crystal; symmetry; system; theory; result; measured
NiCu3As2; P4mm; -; DFT-r2SCAN; ΔHf 0.00 eV per atom; -
diindium trioxide; Pbcn; N replacing O (NO); the study of a defect (r2SCAN, against HSE06's band edges); defect formation energy for a midgap Fermi level, minimized over the allowed atomic chemical potentials 2.74 eV; -
SrPtF6; R-3; -; DFT-r2SCAN; volume 15.7 Å3/atom; -
rhombohedral YOF; R-3m; -; DFT-r2SCAN; volume 13.1 Å3/atom; volume = 13.10 Å³/atom (diffraction)
PdAsTe; P2_13; -; DFT-PBE; "mass density 7.83 g/cm³; energy relative to competing phases 23 meV/atom; cohesive energy Ec 3.33 eV per atom; density of states at the Fermi level 0.52 per eV per atom"; -
TmNi2P2; I4/mmm; -; DFT-r2SCAN; ΔHf -1.09 eV per atom; -
FeBrCl; P2221; -; r2SCAN+rVV10; magnetization M 0.00 Bohr magnetons per atom; -
Pr2ScPt2; C2/m; -; DFT-r2SCAN; ΔHf -1.07 eV per atom; -
Ca2Mg3ZnN4; P-3m1; -; DFT-r2SCAN; ΔHf -0.89 eV per atom; -
IrInSn(111); F-43m; -; DFT-r2SCAN; "DFT-r2SCAN reaction barrier for H2O dissociation starting from the free molecule and clean surface 0.33 eV; energy barrier for H2O dissociation from the molecularly adsorbed state (r²SCAN) 0.69 eV; H2O dissociation TS energy (r2SCAN) 0.33 eV; r2SCAN molecular adsorption energy of H2O -0.36 eV; final-state energy for H2O dissociation onto adjacent sites (r2SCAN) -0.19 eV"; -
TlCuF3; I4/mcm; -; DFT-r2SCAN; ΔHf -1.91 eV per atom; -
CsPb2Cl5; Cmmm; -; r2SCAN+rVV10; "mass density 4.49 g/cm³; energy relative to competing phases 66 meV/atom; cohesive energy Ec 3.34 eV per atom"; -
CaIrSi3; I4mm; -; DFT-r2SCAN; volume 17.3 Å3/atom; -
Cs3TlV2O6F2; C2; -; DFT-r2SCAN; magnetization M 0.00 Bohr magnetons per atom; -
Li2AuSn; F-43m; -; DFT-r2SCAN; magnetization M 0.00 Bohr magnetons per atom; -
BiCuTeSe; P63mc; -; r2SCAN+rVV10; volume 26.3 Å3/atom; -
PbSbF9; C2/c; -; optB86b-vdW; magnetization M 0.00 Bohr magnetons per atom; -
KCaP; Pnma; -; a calculation of Eu²⁺'s light (r2SCAN+U ΔSCF and a learned potential's force constants); spectral width of Eu(II) luminescence at 300 K 225 meV; -
Li2PdCl6; R-3; (0001) surface; HSE06, with the vacuum from r2SCAN+rVV10; "ionization potential from the HSE06 hybrid functional 8.71 eV; E_vac − E_CBM (HSE06, most stable face) 5.89 eV"; -
Na4OI2; I4/mmm; -; r2SCAN+rVV10; magnetization M 0.00 Bohr magnetons per atom; -
Si: silicon with 1 As and 1 B added, and 3 Si removed, structure 5c384b; -; -; our DFT code (PBEsol); energy relative to the initial configuration -0.24 eV; -
SnB2O3F2; P31m; -; DFT-HSE06; calculated Eg 5.80 eV; band gap = 5.1 eV (powder, UV-vis reflectance)
OsRh2Ir2; P6_3/mmc; -; DFT-r2SCAN; magnetization M 0.00 Bohr magnetons per atom; -
Ca2HgBr6; R-3; against: CdTe; DD-RSH-CAM; calculated Eg (DD-RSH-CAM) 4.88 eV; -
rock-salt calcium monoselenide; -; -; DFT-r2SCAN; "mass density 3.78 g/cm³; energy relative to competing phases -388 meV/atom; cohesive energy Ec 4.63 eV per atom"; density = 3.806 g/cm³, cohesive energy = 4.01 eV per atom
neutral OV center in 3C-SiC with a back C atom under (−1, −1, +1)% strain; -; -; r2SCAN with broken-symmetry determinants; energy of the singlet state above the triplet 0.12 eV; -
HfO2: polar orthorhombic HfO2 with 2 La and 2 H added, and 2 Hf and 1 O removed, in charge state −2, structure ce5ac7; -; -; our DFT code (PBEsol); energy relative to the initial configuration -0.96 eV; -
VCr; P4/nmm; -; DFT-PBE; volume 12.4 Å3/atom; -
germanium(II) iodide; R-3; -; r2SCAN+D4; "mass density 4.86 g/cm³; energy relative to competing phases 42 meV/atom"; -
NiO/NiO/MgO/Pd(100) at −1.5% strain; -; -; VASP (PBE+U); "workfunction 3.45 eV; ΔE_ordering -187 meV; interface separation work (W_sep) -0.472 J m-2"; -
Nb3Rh2Pb2; I4/mmm; -; r2SCAN+rVV10; ΔHf -0.09 eV per atom; -
NbPtAu(001); P4mm; -; DFT-r2SCAN; surface energy per unit area 1.13 J m-2; -